First-principles data

As measured, SrCl2 (Fm-3m) has a band gap of 7.5 eV (Cl K and L2). According to HSE06, fluorite-type SrCl$_2$ has a calculated max. energy gap near E$_F$ of 6.593 eV and a calculated ε(lowest unoccupied) − ε(highest occupied) of 6.593 eV.

At the PBE level, a 2D sheet of W$_4$TeSe$_7$ (remark: doubtful: it includes the strain energy of another functional's geometry) shows an alloy formation energy referenced to the corresponding WTe$_2$ and WSe$_2$ sheets of 5.500 meV atom⁻¹.

According to PBE, the B1 InN (001) surface (slab thickness = 4.7 Å) has a density of states N(E) averaged over approximately E$_F$ ± 0.2 eV of 0.103 states/eV per atom.

According to PBEsol, the B1 AlN (001) surface (slab thickness = 22.2 Å) has a surface energy γ of 1.55 J/m2.